At the HISS level, a neutral vanadium-on-strontium antisite defect in SrNi2V2O8 (R-3) (52-site supercell) (remark: doubtful) shows a calculated maximum bandgap in the neighbourhood of the Fermi energy of 3.297 eV.

At the DD-RSH-CAM level, substitutional cadmium on the gallium site in Zn2GaNO2 (Cmc21) (substitution level 1/6) (remark: doubtful) shows a calculated maximum bandgap in the neighbourhood of the Fermi energy of 1.796 eV.

According to r²SCANh, substitutional iron on the vanadium site (10-fold site) in SrV3O7 (Pmmn) (dopant: Fe, 16.7%) has a calculated maximum bandgap in the neighbourhood of the Fermi energy of 1.446 eV, a calculated highest occupied to lowest unoccupied eigenvalue gap of 1.446 eV, a net spin magnetisation per cell of 8.999 μ_B and a largest atomic spin magnetic moment of 3.984 μ_B.

As measured, CdTe (P63mc) has a band gap of 1.47 eV (film, UV-Vis absorption). At the DD-r²SCANH level, wurtzite CdTe shows a calculated maximum bandgap in the neighbourhood of the Fermi energy of 1.946 eV and a calculated highest occupied to lowest unoccupied eigenvalue gap of 1.946 eV.

According to DD-r²SCANH, a neutral indium-on-scandium antisite defect (site 3 of 3) in Sc3InAl4N8 (Cm) (32-site supercell) has a calculated maximum bandgap in the neighbourhood of the Fermi energy of 3.071 eV and a calculated highest occupied to lowest unoccupied eigenvalue gap of 3.071 eV.

In experiments on TlSbP2S6 (P21), the band gap is 2.34 eV (powder, diffuse reflectance). At the HSE06 level, TlSbP2S6 (P21) shows a calculated maximum bandgap in the neighbourhood of the Fermi energy of 2.873 eV and a calculated highest occupied to lowest unoccupied eigenvalue gap of 2.873 eV.

According to HSE06, GaAl3P2As2 (R3m) has a calculated maximum bandgap in the neighbourhood of the Fermi energy of 2.120 eV and a calculated highest occupied to lowest unoccupied eigenvalue gap of 2.120 eV.

According to HSEsol, La2W3O12 (C2/c) has a calculated maximum bandgap in the neighbourhood of the Fermi energy of 5.354 eV and a calculated highest occupied to lowest unoccupied eigenvalue gap of 5.354 eV.

In experiments on undoped Ca2SnO4 (Pbam), the band gap is 5.05 eV. According to HISS, substitutional copper on the calcium site in Ca2SnO4 (Pbam) (substitution level 1/8) has a calculated maximum bandgap in the neighbourhood of the Fermi energy of 4.834 eV, a calculated highest occupied to lowest unoccupied eigenvalue gap of 4.834 eV, a net spin magnetisation per cell of 1 μ_B and a largest atomic spin magnetic moment of 0.780 μ_B.

At the sX-LDA level, BaMgLaRuO6 (I-4) (remark: not the ground state) shows a calculated maximum bandgap in the neighbourhood of the Fermi energy of 2.771 eV, a calculated highest occupied to lowest unoccupied eigenvalue gap of 2.771 eV and a largest atomic spin magnetic moment of 2.405 μ_B.

At the HSEsol level, substitutional cadmium on the indium site (site 1 of 2) in In2AlAs3 (P63mc) (substitution level 1/16) (remark: doubtful) shows a calculated maximum bandgap in the neighbourhood of the Fermi energy of 0.749 eV, a net spin magnetisation per cell of 0.000 μ_B and a largest atomic spin magnetic moment of 0.000 μ_B.

At the DD-r²SCANH level, InGa3Al4N8 (P3m1) shows a calculated maximum bandgap in the neighbourhood of the Fermi energy of 3.040 eV and a calculated highest occupied to lowest unoccupied eigenvalue gap of 3.040 eV.

According to LDA, a neutral zinc-on-cadmium antisite defect (site 3 of 5) in Cd5Zn2S6Se (R3m) (42-site supercell) has a calculated maximum bandgap in the neighbourhood of the Fermi energy of 0.786 eV and a calculated highest occupied to lowest unoccupied eigenvalue gap of 0.786 eV.

At the HSEsol level, KMnSbI6 (P312) shows a calculated maximum bandgap in the neighbourhood of the Fermi energy of 3.384 eV, a calculated highest occupied to lowest unoccupied eigenvalue gap of 3.384 eV and a largest atomic spin magnetic moment of 4.509 μ_B.

In experiments on undoped Bi4Ge3O12 (eulytite, I-43d), the band gap is 4.1 eV (298 K, approximate value). At the HSE12s level, substitutional tantalum on the bismuth site in BGO (Bi4Ge3O12) (substitution level 1/8) shows a calculated maximum bandgap in the neighbourhood of the Fermi energy of 2.785 eV, a calculated highest occupied to lowest unoccupied eigenvalue gap of 0.000 eV, a net spin magnetisation per cell of 2 μ_B and a largest atomic spin magnetic moment of 0.105 μ_B.

At the HSE06 level, substitutional lead on the gallium site in Ga2Al4AsSb5 (Pmm2) (substitution level 1/8) shows a calculated maximum bandgap in the neighbourhood of the Fermi energy of 0.685 eV and a calculated highest occupied to lowest unoccupied eigenvalue gap of 0.000 eV.

At the DD-RSH-CAM level, substitutional niobium on the hafnium site (site 2 of 2) in ordered Hf0.75Zr0.25O2 (I-42m) (substitution level 1/12) shows a calculated maximum bandgap in the neighbourhood of the Fermi energy of 3.191 eV, a calculated highest occupied to lowest unoccupied eigenvalue gap of 3.007 eV and a net spin magnetisation per cell of 1 μ_B.

According to HSE06, InGa6AlSb8 (P1) has a calculated maximum bandgap in the neighbourhood of the Fermi energy of 0.684 eV and a calculated highest occupied to lowest unoccupied eigenvalue gap of 0.684 eV.

At the r2SCAN level, substitutional cadmium on the thallium site in TlHgAsS3 (Cmce) (dopant: Cd, 25%) shows a calculated maximum bandgap in the neighbourhood of the Fermi energy of 0.276 eV and a calculated highest occupied to lowest unoccupied eigenvalue gap of 0.000 eV.

At the Hartree-Fock level, a neutral potassium vacancy (site 2 of 2) in K4Hf5O12 (P-3m1) (42-site supercell) (remark: doubtful) shows a calculated maximum bandgap in the neighbourhood of the Fermi energy of 5.060 eV.

When undoped SrRu2O6 (P-31m) is measured, the band gap is 0.4 eV (single crystal, 10 K, Ru L3 RIXS). At the HSE06 level, substitutional iridium on the ruthenium site in SrRu2O6 (P-31m) (substitution level 1/6) (remark: doubtful: the cells may be in different spin or electronic states, so their differences needn't come from the stated change) shows a calculated maximum bandgap in the neighbourhood of the Fermi energy of 1.823 eV.

Experimentally, RbFeSe2 (C2/c) has an ordered moment of 2.66 μB (powder, for Fe, neutron diffraction). According to HSE06, RbFeSe2 (C2/c) has a calculated maximum bandgap in the neighbourhood of the Fermi energy of 2.147 eV, a calculated highest occupied to lowest unoccupied eigenvalue gap of 2.147 eV and a largest atomic spin magnetic moment of 3.736 μ_B.

Experimentally, Mg0.2Zn0.8O (wurtzite, P63mc) has a band gap of 3.58 eV (film, 300 K, UV-Vis transmittance and reflectance). According to DD-r²SCANH, substitutional cadmium on the zinc site (site 1 of 2) in ordered Mg0.2Zn0.8O (Immm) (substitution level 1/20) has a calculated maximum bandgap in the neighbourhood of the Fermi energy of 3.910 eV and a calculated highest occupied to lowest unoccupied eigenvalue gap of 3.910 eV.

At the N12 level, TiSnS4 (P3m1) shows a calculated maximum bandgap in the neighbourhood of the Fermi energy of 0.426 eV and a calculated highest occupied to lowest unoccupied eigenvalue gap of 0.426 eV.

When undoped PtS2 (P-3m1) is measured, the band gap is 0.95 eV. According to LDA, substitutional ruthenium on the platinum site in 1T-PtS2 (substitution level 1/9) (remark: doubtful) has a calculated maximum bandgap in the neighbourhood of the Fermi energy of 0.239 eV.

At the HSE06 level, substitutional gallium on the silicon site (site 1 of 2) in MgBeSi2P4 (I-4) (substitution level 1/10) (remark: doubtful: the cells may be in different spin or electronic states, so their differences needn't come from the stated change) shows a calculated maximum bandgap in the neighbourhood of the Fermi energy of 1.884 eV.

As measured, undoped LaPO4 (P21/c) has a band gap of 8.7 eV. At the PBEsol level, a neutral lanthanum vacancy in LaPO4 (P21/c) (24-site supercell) shows a calculated maximum bandgap in the neighbourhood of the Fermi energy of 4.597 eV and a calculated highest occupied to lowest unoccupied eigenvalue gap of 0.000 eV.

According to LDA, substitutional sulfur on the oxygen site in LaAlB2O6 (R-3) (dopant: S, 2.38%) has a calculated maximum bandgap in the neighbourhood of the Fermi energy of 4.505 eV and a calculated highest occupied to lowest unoccupied eigenvalue gap of 4.505 eV.

At the GFN1-xTB (tight binding) level, substitutional phosphorus on the carbon site (site 4 of 8) in TiSi3C4 (P3m1) (dopant: P, 3.12%) shows a calculated maximum bandgap in the neighbourhood of the Fermi energy of 0.662 eV and a calculated highest occupied to lowest unoccupied eigenvalue gap of 0.000 eV.

At the PBEsol level, a neutral Al vacancy (site 2 of 5) in Al4As3Sb (Amm2) (48-atom cell) shows a calculated maximum bandgap in the neighbourhood of the Fermi energy of 0.397 eV and a calculated highest occupied to lowest unoccupied eigenvalue gap of 0.000 eV.

At the HISS level, substitutional arsenic on the phosphorus site in KGaPH (P3m1) (dopant: As, 16.7%) (remark: doubtful: differences from other cells or methods may come from unequal k-meshes, smearings or other settings) shows a calculated maximum bandgap in the neighbourhood of the Fermi energy of 2.993 eV and a calculated highest occupied to lowest unoccupied eigenvalue gap of 2.993 eV.

According to r2SCAN, H6CoN2Cl2 (Imma) has a calculated maximum bandgap in the neighbourhood of the Fermi energy of 0.840 eV and a calculated highest occupied to lowest unoccupied eigenvalue gap of 0.840 eV.